ordered ZrS0.25Se1.75, 2D sheet, in-plane strain: +3%, biaxial
functional: DFT-r2SCAN
calculated band gap: 1.25 eV

β-GaSe, +2.4% biaxial (0001) strain at constant perpendicular cell length
functional: HSE06@PBE
calculated band gap: 1.09 eV
measured: unstrained GaSe (P63/mmc): band gap = 2.01 eV (295 K, photoluminescence peak)

PaN (P6_3mc, no. 186)
functional: DFT-PBEsol
calculated band gap: 0.00 eV

LiGaS2 (P2_1, no. 4), ε = +3.6% along [100], all other strain components zero
functional: HSE06@PBE
calculated band gap: 3.31 eV
measured: unstrained LiGaS2 (Pna21): band gap = 4.15 eV

GaB2N2P (P3m1), at 5 GPa
functional: HSE06@PBE
calculated band gap: 1.31 eV

YScTa2Ga4As4 (C222, no. 21), uniaxial strain ε = +1% along [100]
functional: DFT-r2SCAN
calculated band gap: 0.00 eV

MgAg4Cd2Sn (R-3m), -0.5% uniaxial strain along [0001]
functional: DFT-PBE
calculated band gap: 0.00 eV

ordered Sr0.25Ca0.75F2 (Pm-3m, no. 221)
functional: HSE06@PBE
calculated band gap: 9.32 eV